| Formula | Space group | Case | Functional | Result | measured |
|---|---|---|---|---|---|
| (120)-oriented alpha-PbO2-type ZnF2 surface | - | - | r²SCAN+rVV10 | γ_surf 0.83 J m⁻² | - |
| trigonal YZn3GaBi4 | P-3, No. 147 | - | r²SCAN+rVV10 | formation enthalpy -0.23 eV/atom | - |
| Ba5P2F4 | P3m1 | - | r²SCAN | density ρ 4.66 g/cm3; energy relative to competing phases 103 meV/atom; atomization energy per atom 4.61 eV/atom | - |
| (001)-oriented orthorhombic PrH3 surface | Pmmn, No. 59 | - | r²SCAN | γ_surf 0.86 J m⁻² | - |
| triclinic LiAl(CO3)2·10H2O | P-1, No. 2 | - | r²SCAN+rVV10 | formation enthalpy -1.31 eV/atom | - |
| monoclinic Li2CoSn5 | C2, No. 5 | - | r²SCAN | calculated E_g 0.00 eV | - |
| tetragonal SmScFe2Si2 | P4/nmm, No. 129 | - | r²SCAN | compression modulus 90 GPa | - |
| YMn3O5 | P3m1 | - | r²SCAN | density ρ 4.81 g/cm3; energy relative to competing phases 27 meV/atom; atomization energy per atom 5.62 eV/atom | - |
| orthorhombic AlNbO4 | Pbcn, No. 60 | - | r²SCAN | density ρ 5.07 g/cm3; energy relative to competing phases 17 meV/atom; atomization energy per atom 6.64 eV/atom | - |
| tetragonal FePdAl2 | P4/mmm, No. 123 | double counting: fixed, bands: pbesol, kelvin: 600 | PBEsol+DMFT at 600 K with a fixed double counting, paramagnetic | DMFT spectral gap in the paramagnetic state 0.0 eV; m*/m_band (DMFT) 1.28; DMFT Sommerfeld coefficient C_el/T per formula unit 3.7 mJ/(mol K²); maximum single-axis long-lived local moment of the paramagnetic phase from DMFT 0.22 Bohr magnetons; maximum DMFT instantaneous local moment √⟨m_z²⟩ 1.63 Bohr magnetons | - |
| cubic Cu3In2Ga3P2S6 | I-43m, No. 217 | - | r²SCAN+rVV10 | density ρ 4.56 g/cm3; energy relative to competing phases 6 meV/atom; atomization energy per atom 3.89 eV/atom | - |
| NbMn2 Laves phase | - | - | r²SCAN+rVV10 | shear modulus 103 GPa; modulus of elasticity 238 GPa | - |
| Lu2FeCoC2 | Pmmm | - | r²SCAN | cell volume per atom 14.5 Å³ per atom | - |
| tetragonal Sr3MnO5 | P4/nmm, No. 129 | - | r²SCAN+U | highest magnetic moment on any atom 2.53 Bohr magnetons; magnetic polarization J 0.00 T; ferromagnetic stabilization energy relative to the lowest competing magnetic order -64 meV per magnetic atom | - |
| hexagonal NiPd2F6 | P6_3/mcm, No. 193 | - | r²SCAN+U | cell volume per atom 15.8 Å³ per atom | - |
| monoclinic CuMgO2 | C2/m, No. 12 | - | r²SCAN+U | density ρ 5.13 g/cm3 | - |
| InTa2N2 | Amm2 | - | r²SCAN | density ρ 12.28 g/cm3; energy relative to competing phases 565 meV/atom; atomization energy per atom 6.10 eV/atom; Fermi-level density of states 0.42 per eV per atom | - |
| tetragonal MgHgZn2Te4 | I-4, No. 82 | - | r²SCAN+rVV10 | magnetization M 0.00 μB/atom | - |
| rhombohedral BaGe2NbN5 | R3m, No. 160 | - | r²SCAN+rVV10 | density ρ 6.13 g/cm3; energy relative to competing phases 26 meV/atom; atomization energy per atom 5.32 eV/atom | - |
| monoclinic AlV2O5 | C2/c, No. 15 | - | r²SCAN+U | compression modulus 180 GPa | - |
| hexagonal Ta3N2 | P6_3/mmc, No. 194 | - | r²SCAN | formation enthalpy -0.98 eV/atom | - |
| orthorhombic YAsS | Pnma, No. 62 | - | r²SCAN | magnetization M 0.00 μB/atom | - |
| (102)-oriented orthorhombic CoPd5Si3 surface | Amm2, No. 38 | - | r²SCAN | γ_surf 1.37 J m⁻² | - |
| monoclinic ZnTiN2 | Cc, No. 9 | - | r²SCAN | cell volume per atom 12.0 Å³ per atom | - |
| GeTcO4 | P21/c | - | r²SCAN | magnetization M 0.00 μB/atom | - |
| tetragonal LaFe2Ge2 | I4/mmm, No. 139 | double counting: fixed, bands: r2scan, kelvin: 600 | r²SCAN+DMFT at 600 K with a fixed double counting, paramagnetic | DMFT spectral gap in the paramagnetic state 0.0 eV; maximum single-axis long-lived local moment of the paramagnetic phase from DMFT 1.48 Bohr magnetons; maximum DMFT instantaneous local moment √⟨m_z²⟩ 2.23 Bohr magnetons | LaFe2Ge2 (I4/mmm): band gap = 0 eV (a metal, no gap) |
| rhombohedral Al6WO12 | R-3, No. 148 | - | r²SCAN | modulus of volume elasticity 261 GPa; shear modulus 171 GPa; modulus of elasticity 421 GPa | - |
| CuSc2Te2F4 | I41/amd | - | r²SCAN+rVV10 | calculated E_g 0.00 eV | - |
| tetragonal LiZn2InTe4 | I-4, No. 82 | - | HSE | magnetization M 0.00 μB/atom | - |
| ScPdAs | F-43m | - | r²SCAN | magnetization M 0.00 μB/atom | - |
| triclinic Cu12Si12O37 | P1, No. 1 | - | r²SCAN+U | density ρ 3.00 g/cm3; energy relative to competing phases 68 meV/atom | - |
| monoclinic Zn4CoMnGe3Te9 | Cm, No. 8 | - | HSE | formation enthalpy -0.38 eV/atom | - |